Simulation summary

Fr1 K1 Na1 Sb1 in No. 164 / DFT (PBEsol) / formation enthalpy: -0.4 eV atom⁻¹
InAlN2 in P-3m1 / r2SCAN meta-GGA / formation enthalpy: -0.6 eV atom⁻¹
ordered TiS0.5Se1.5 in No. 25 / SOGGA (remark: doubtful: it includes the strain energy of another functional's geometry) / formation enthalpy: -1.0 eV atom⁻¹
PuSe in Pm-3m / DFT (PBEsol) / formation enthalpy: -1.5 eV atom⁻¹
Ir1 Si2 V5 in No. 115 / r2SCAN-L (remark: doubtful: it includes the strain energy of another functional's geometry) / formation enthalpy: -0.6 eV atom⁻¹
Ga2 Pu1 in No. 191 / SevenNet-l3i5 (machine-learned potential) / formation enthalpy: -0.5 eV atom⁻¹ [experiment: formation enthalpy = -189.9 kJ/mol (solution calorimetry)]
Ag2 Cl6 Na1 Y1 in No. 146 / DFT (PBEsol) / formation enthalpy: -1.5 eV atom⁻¹
Al5 Co1 Nb1 Ru5 in No. 119 / PET-OMat-S (machine-learned potential) / formation enthalpy: -0.6 eV atom⁻¹